1. InAlPSb (space group Pmm2): PBEsol (remark: without LO-TO splitting) highest Γ-point phonon frequency 377 cm^-1
2. La2NiP2 (space group I4/mmm), +3% biaxial strain in the (100) plane, other dimensions held: HSE06 (remark: without LO-TO splitting) highest Γ-point phonon frequency 359 cm^-1
3. ScYN2 (space group P4/nmm): PET-OMAD-S (machine-learned potential) (remark: without LO-TO splitting) highest Γ-point phonon frequency 623 cm^-1
4. magnesium silicide (space group Fm-3m), +2% biaxial strain in the (111) plane: SevenNet-0+D3(BJ) (machine-learned potential) (remark: without LO-TO splitting) highest Γ-point phonon frequency 261 cm^-1; vs expt.: unstrained Mg2Si (Fm-3m): highest zone-centre phonon 267 cm⁻¹ (at 300 K)
5. HfOsCoGa (space group F-43m), on the lattice of HfFeCoGa: r2SCAN (remark: without LO-TO splitting) highest Γ-point phonon frequency 256 cm^-1
6. Rb5CuSbAs (space group R3m), on the lattice of Cs5CuSbAs: PET-MAD-S 1.6 (machine-learned potential) (remark: without LO-TO splitting) highest Γ-point phonon frequency 238 cm^-1
7. AgSbAs2 (space group I-42d): r2SCAN (remark: without LO-TO splitting) highest Γ-point phonon frequency 208 cm^-1
8. MgHfIrAl (space group F-43m): HSE06 (remark: without LO-TO splitting) highest Γ-point phonon frequency 335 cm^-1
9. BaMgSe2 (space group P6_3/mmc): MACE-MPA-0 (machine-learned potential) (remark: without LO-TO splitting) highest Γ-point phonon frequency 255 cm^-1
10. CaAg2Sn3 (space group P6/mmm), on the lattice of BaAg2Sn3: PBEsol (remark: without LO-TO splitting) highest Γ-point phonon frequency 157 cm^-1
11. MoNi3 (space group Pmmm): r2SCAN (remark: without LO-TO splitting) highest Γ-point phonon frequency 270 cm^-1
12. Ti6RuTe2 (space group P-62m): PET-OMat-S (machine-learned potential) (remark: without LO-TO splitting) highest Γ-point phonon frequency 288 cm^-1
13. zinc-blende boron phosphide (space group F-43m): GFN1-xTB (tight binding) (remark: without LO-TO splitting) highest Γ-point phonon frequency 783 cm^-1; vs expt.: highest zone-centre phonon 794 cm⁻¹ (zinc blende, 300 K, Raman scattering)
14. CaTc2O8 (space group P-3m1): r2SCAN+D3(BJ) (remark: doubtful; without LO-TO splitting) highest Γ-point phonon frequency 987 cm^-1
15. LaY2F3At6 (space group Cm): HSE06+D3(BJ) (remark: without LO-TO splitting) highest Γ-point phonon frequency 287 cm^-1
16. SnPb3C2Ge2 (space group Pmm2), +1.6% biaxial strain in the (001) plane, other dimensions held: r2SCAN (remark: without LO-TO splitting) highest Γ-point phonon frequency 437 cm^-1